Calculated properties

SrAl5 (space group F-43m), on the lattice of SrMg5
functional: LDA
remark: doubtful
D(E) averaged from about 0.2 eV below to about 0.2 eV above EF: 0.599 states/eV per atom

Mn2BaSb2 (space group I4/mmm), +3% uniaxial strain along [100]
functional: HSE12s
remark: not the ground state
D(E) averaged from about 0.2 eV below to about 0.2 eV above EF: 0.097 states/eV per atom
spin polarisation of the electronic states near the Fermi level: -22.75 %
largest atomic spin magnetic moment: 4.738 μB
measured: unstrained Mn2BaSb2 (tetragonal ThCr2Si2-type, I4/mmm): ordered moment 3.83 μB (single crystal, for Mn, 6 K, single-crystal neutron diffraction)

AuFe4Nb (space group F-43m)
functional: r²SCAN
D(E) averaged from about 0.2 eV below to about 0.2 eV above EF: 0.840 states/eV per atom
spin polarisation of the electronic states near the Fermi level: -46.03 %
largest atomic spin magnetic moment: 2.623 μB

Bi2HgInAs2 (space group Pm)
functional: GGA-PBEsol
D(E) averaged from about 0.2 eV below to about 0.2 eV above EF: 0.421 states/eV per atom

TiNbMoZn (space group P4mm)
functional: HSE
D(E) averaged from about 0.2 eV below to about 0.2 eV above EF: 0.670 states/eV per atom
mean Fermi velocity ⟨vF⟩: 3.378 10⁵ m/s

PdMoZr2 (space group P4/mmm)
functional: HSE
D(E) averaged from about 0.2 eV below to about 0.2 eV above EF: 0.534 states/eV per atom
mean Fermi velocity ⟨vF⟩: 4.424 10⁵ m/s

Zn4ScSr (space group Pmmm)
functional: PBEsol+SOC
D(E) averaged from about 0.2 eV below to about 0.2 eV above EF: 0.592 states/eV per atom

VZrS3Se (space group P3m1), on the lattice of ZrSnS3Se
functional: rev-vdW-DF2
D(E) averaged from about 0.2 eV below to about 0.2 eV above EF: 0.610 states/eV per atom
spin polarisation of the electronic states near the Fermi level: 88.53 %
largest atomic spin magnetic moment: 1.274 μB

Y3AuCu2 (space group P4/mmm)
functional: GGA-PBEsol
D(E) averaged from about 0.2 eV below to about 0.2 eV above EF: 0.587 states/eV per atom
GH: 35.72 GPa
polycrystalline Young's modulus (Hill): 93.78 GPa
second-order elastic constant C11: 126.0 GPa
second-order elastic constant C12: 60.40 GPa
second-order elastic constant C13: 63.13 GPa

HfTaB2 (space group Amm2)
functional: HSE
D(E) averaged from about 0.2 eV below to about 0.2 eV above EF: 0.251 states/eV per atom
mean Fermi velocity ⟨vF⟩: 6.958 10⁵ m/s

AgNiY2 (space group Amm2), on the lattice of Y2PtAg
functional: SOGGA
D(E) averaged from about 0.2 eV below to about 0.2 eV above EF: 0.697 states/eV per atom
mean Fermi velocity ⟨vF⟩: 3.986 10⁵ m/s

YPd3Ga4 (space group P4/mmm)
functional: r2SCAN+SOC
D(E) averaged from about 0.2 eV below to about 0.2 eV above EF: 0.459 states/eV per atom